First-principles data

VWAl (P3m1, trigonal) was studied in MS0 (remark: doubtful: it includes the strain energy of another functional's geometry), where its ΔH$_f$ equals -0.2 eV per atom.

Within LDA, Hf$_8$C$_4$N (R-3m, rhombohedral) (remark: doubtful: the average over energy may be far from the value at the Fermi level itself, and can even change the other way) is found to have a density of states N(E) averaged over approximately E$_F$ ± 0.4 eV of 0.360 states/eV per atom.

Nb substituting for Np in NpSi2 (C2/c) (1 in 8) was studied in PBEsol, where its density of states N(E) averaged over approximately E$_F$ ± 0.4 eV equals 1.614 states/eV per atom, its spin polarization near E$_F$ equals 8.98 %, its net μ$_{spin}$ per cell equals 3.891 μ_B and its largest local spin magnetic moment μ$_{spin}$ equals 3.296 μ_B.

Within HSE06, Ta$_2$NbW$_2$Mo$_2$ (Amm2, orthorhombic) is found to have a ΔH$_f$ of -0.1 eV per atom.

Y$_4$Ni$_2$Si$_3$Ge (Cm, monoclinic) was studied in rVV10, where its density of states N(E) averaged over approximately E$_F$ ± 0.4 eV equals 0.599 states/eV per atom, its spin polarization near E$_F$ equals 9.48 % and its largest local spin magnetic moment μ$_{spin}$ equals 0.197 μ_B.

Hf$_3$TaSb$_4$ (R3, rhombohedral) was studied in r2SCAN, where its ΔH$_f$ equals -0.5 eV per atom.

Within LDA, an ultrathin sheet of vanadium diselenide (Cmce, orthorhombic) (4-layer slab) is found to have an electron work function of 5.8 eV. Measurements on VSe2 (P-3m1) find a work function of 5 eV (film, 1 layer, 300 K, synchrotron photoemission).

Within r2SCAN, the (11-20) face of Ti$_3$AsSe$_3$ (P6$_3$/m, hexagonal) (9.8 Å thick film) is found to have a calculated E$_{gap}$ of 0.0 eV.

Within MACE-MPA-0 (machine-learned potential), the (010) face of ordered SnSe$_{0.25}$Te$_{0.75}$ (P2/c, monoclinic) (8.8 Å thick film) is found to have a surface formation energy of 0.2 J/m².

Within PBEsol, $\mathrm{Mg_{Bi}}$ in LuBi$_2$O$_4$At (P4/mmm, tetragonal) (1 out of 8) is found to have a calculated widest band gap in the vicinity of the Fermi level of 1.039 eV and a calculated E$_{gap}$ (HOMO-LUMO) of 0.000 eV.

Within HSE06, Mg2MnNi3 (P63/mmc) (remark: doubtful: it includes the strain energy of another functional's geometry) is found to have a ΔH$_f$ of -0.2 eV per atom.

$\mathrm{Ge_{Ga}}$ (site 3 of 5) in Rh$_3$Ga$_5$ (P-1, triclinic) (1 out of 20) was studied in PBEsol, where its substitution energy equals 0.3 eV.